Computed values

## tetragonal PbTiO$_3$
PBEsol results
Voigt–Reuss–Hill shear modulus: 46.75 GPa
aggregate Young's modulus Y (VRH): 117.6 GPa
elastic constant C$_{11}$: 249.8 GPa
elastic constant C$_{12}$: 104.2 GPa
elastic constant C$_{13}$: 75.05 GPa
elastic constant C$_{33}$: 51.50 GPa
experimental value: Young's modulus = 81 GPa (298 K), C11 = 235 GPa (perovskite, 300 K, Brillouin scattering), C12 = 90 GPa (tetragonal), C13 = 77 GPa (single crystal, Brillouin scattering), C33 = 60 GPa (single crystal, Brillouin scattering)

## trigonal Mg$_6$S$_5$Te (P3m1)
SevenNet-l3i5 (machine-learned potential) results
Voigt–Reuss–Hill shear modulus: 18.16 GPa
aggregate Young's modulus Y (VRH): 48.65 GPa
elastic constant C$_{11}$: 77.19 GPa
elastic constant C$_{12}$: 42.64 GPa
elastic constant C$_{13}$: 33.38 GPa
elastic constant C$_{33}$: 82.65 GPa

## cubic LiIn (Pm-3m)
MACE-MPA-0 (machine-learned potential) results
Voigt–Reuss–Hill shear modulus: 19.38 GPa
aggregate Young's modulus Y (VRH): 47.17 GPa
elastic constant C$_{11}$: 39.88 GPa
elastic constant C$_{12}$: 21.71 GPa
elastic constant C$_{44}$: 32.00 GPa
Hill-averaged Poisson ratio: 0.217

## rhombohedral GeSe (R3m)
rev-vdW-DF2 results
Voigt–Reuss–Hill shear modulus: 28.89 GPa
aggregate Young's modulus Y (VRH): 70.54 GPa
total energy with respect to the NaCl-type structure: -13.67 meV atom⁻¹
Hill-averaged Poisson ratio: 0.221

## tetragonal Al$_2$AsBi (P-4m2)
PBE+D3(BJ) results
Voigt–Reuss–Hill shear modulus: 29.50 GPa
aggregate Young's modulus Y (VRH): 75.22 GPa
elastic constant C$_{11}$: 103.1 GPa
elastic constant C$_{12}$: 22.31 GPa
elastic constant C$_{13}$: 41.88 GPa
elastic constant C$_{33}$: 82.72 GPa

## orthorhombic ScMnCo (Amm2)
MACE-MPA-0 (machine-learned potential) results
Voigt–Reuss–Hill shear modulus: 51.70 GPa
aggregate Young's modulus Y (VRH): 137.5 GPa
Hill-averaged Poisson ratio: 0.330
longitudinal sound velocity v$_l$ (polycrystalline): 5.672 km/s
isotropic aggregate V$_S$: 2.858 km/s
Debye temperature derived from elastic moduli: 396.9 K

## fcc Ag
SevenNet-0 (machine-learned potential) results
Voigt–Reuss–Hill shear modulus: 15.75 GPa
aggregate Young's modulus Y (VRH): 44.68 GPa
elastic constant C$_{11}$: 104.2 GPa
elastic constant C$_{12}$: 84.43 GPa
elastic constant C$_{44}$: 21.50 GPa
experimental value: shear modulus = 30.3 GPa (fcc), Young's modulus = 75 GPa (annealed), C11 = 122.2 GPa (single crystal), C12 = 93.67 GPa (single crystal, 293 K, adiabatic), C44 = 46.1 GPa (A1, single crystal, 298 K, adiabatic)

## monoclinic ordered Y$_3$Sc$_{0.5}$Ga$_{0.5}$N$_4$ (C2/m)
PET-OMAD-S (machine-learned potential) results
Voigt–Reuss–Hill shear modulus: 99.54 GPa
aggregate Young's modulus Y (VRH): 249.3 GPa
Hill-averaged Poisson ratio: 0.252
longitudinal sound velocity v$_l$ (polycrystalline): 7.118 km/s
isotropic aggregate V$_S$: 4.098 km/s
Debye temperature derived from elastic moduli: 571.7 K

## hexagonal NdFeAgSi$_3$ (P-6m2)
PET-OMat-S (machine-learned potential) results
Voigt–Reuss–Hill shear modulus: 30.94 GPa
aggregate Young's modulus Y (VRH): 83.89 GPa
elastic constant C$_{11}$: 114.4 GPa
elastic constant C$_{12}$: 88.73 GPa
elastic constant C$_{13}$: 58.70 GPa
elastic constant C$_{33}$: 256.6 GPa

## Sr2ZrSnO6 (P4/m)
MACE-MPA-0+D3(BJ) (machine-learned potential) results
Voigt–Reuss–Hill shear modulus: 86.43 GPa
aggregate Young's modulus Y (VRH): 216.7 GPa
elastic constant C$_{11}$: 233.6 GPa
elastic constant C$_{12}$: 93.72 GPa
elastic constant C$_{13}$: 90.89 GPa
elastic constant C$_{33}$: 310.9 GPa